Simulation summary

ZrNbGe2Si2 (C2)
functional: MACE-MPA-0 (machine-learned potential)
V/N: 16.3 Å3/atom

trigonal Al<sub>2</sub>Ta<sub>3</sub>Ti<sub>3</sub>C<sub>4</sub> (No. 164)
functional: GGA-PBEsol
V/N: 12.8 Å3/atom

hexagonal ZnTe (No. 186)
functional: PBE+D3(BJ)
V/N: 28.4 Å3/atom
measured: volume 27.59 Å³/atom (diffraction)

hexagonal CdS, uniaxial [11-20] strain of -2.4%
functional: SevenNet-l3i5 (machine-learned potential)
V/N: 26.0 Å3/atom
measured: unstrained CdS (P63mc): volume 25.12 Å³/atom (diffraction)

tetragonal TaAlPb<sub>2</sub>O<sub>6</sub> (No. 123), external pressure of 8 GPa
functional: GGA-PBE
V/N: 12.1 Å3/atom

Mg2SnGeO6 (R3)
functional: PET-OMat-S (machine-learned potential)
V/N: 10.9 Å3/atom

cubic perovskite CaCsF<sub>3</sub> (No. 221)
functional: GGA-PBE
V/N: 19.2 Å3/atom

monoclinic In<sub>8</sub>Te<sub>3</sub>Se<sub>3</sub>S<sub>2</sub> (No. 6)
functional: r2SCAN+D3(BJ)
V/N: 31.2 Å3/atom

rock-salt ScN (Fm-3m), +1.5% uniaxial strain along [001]
functional: GGA-PBEsol
V/N: 11.3 Å3/atom
measured: unstrained ScN (Fm-3m): volume 11.46 Å³/atom (diffraction)

trigonal NiCo<sub>2</sub>Ge<sub>6</sub> (No. 164)
functional: DFT-LDA
V/N: 14.3 Å3/atom

orthorhombic Al<sub>8</sub>NiTiPt<sub>2</sub>Co<sub>4</sub> (No. 44), biaxial ε<sub>∥</sub> = +3%, (001) plane
functional: PET-MAD-S 1.6 (machine-learned potential)
V/N: 13.3 Å3/atom

Mg3BiPAs2 (P-6m2), at 1.5 GPa
functional: r2SCAN meta-GGA
V/N: 28.5 Å3/atom

monoclinic Ni<sub>3</sub>CoGe<sub>2</sub>Si<sub>2</sub> (No. 6), uniaxial [010] strain of +3%
functional: GGA-PBEsol
V/N: 12.4 Å3/atom

HfO2 (P42/nmc)
functional: PET-MAD-S 1.6+D3(BJ) (machine-learned potential)
V/N: 11.0 Å3/atom
measured: HfO2 (P21/c): volume 11.53 Å³/atom (diffraction)

orthorhombic VNiO<sub>3</sub>F<sub>2</sub> (No. 63)
functional: PBE+U
V/N: 12.3 Å3/atom

cubic Cs<sub>2</sub>TeI<sub>6</sub> (No. 225), uniaxial [111] strain of -1%
functional: MACE-MPA-0+D3(BJ) (machine-learned potential)
V/N: 45.1 Å3/atom